DFT results

PtVGe [P2₁/m], biaxially strained by +1.5% in the (100) plane by HSE -> volume 14.5 A^3/atom
Al₂In₃P₃As₂ [Imm2], biaxially strained by +1% in the (001) plane by PET-MAD-S 1.6 (machine-learned potential) -> volume 24.8 A^3/atom
Mg₄CsP₃ [P4/mmm] by rSCAN -> volume 25.1 A^3/atom
PdNa₂O₂ [Cmc2₁] by r²SCAN0 -> volume 12.6 A^3/atom
SnLaN [P4/nmm] by MS2 -> volume 24.7 A^3/atom
AcLi₂KAs₂ [C2/m] by r²SCAN -> volume 26.0 A^3/atom
AlCuTa [Imma] by MACE-MPA-0 (machine-learned potential) -> volume 14.4 A^3/atom
HgCu₂SiS₄ [I-42m] by PET-MAD-S 1.6 (machine-learned potential) -> volume 19.2 A^3/atom
NbTi₂ [Cmcm] by HSE -> volume 17.5 A^3/atom
strontium metavanadate [C2/m], biaxially strained by +1.6% in the (010) plane by r²SCAN -> volume 13.5 A^3/atom; vs experiment: unstrained SrV2O6 (Pnma): volume 12.49 Å³/atom (diffraction)
Al₂TiRu₃ [P-3m1] by GGA-PBEsol -> volume 13.5 A^3/atom
SrTaP2O8 [C2/m] by HSE -> volume 13.8 A^3/atom
ZnNiRhLa [R3m] by PET-OMat-S (machine-learned potential) -> volume 19.5 A^3/atom
MgSO4 [I-4], +1% uniaxial strain along [001] by GGA-PBEsol -> volume 17.4 A^3/atom; vs experiment: unstrained MgSO4 (Pnma): volume 11.39 Å³/atom (300 K, diffraction)
Al₂InScN₄ [P2/m] by MS2 -> volume 10.1 A^3/atom
AgTiB [Cmcm] by r²SCAN -> volume 12.6 A^3/atom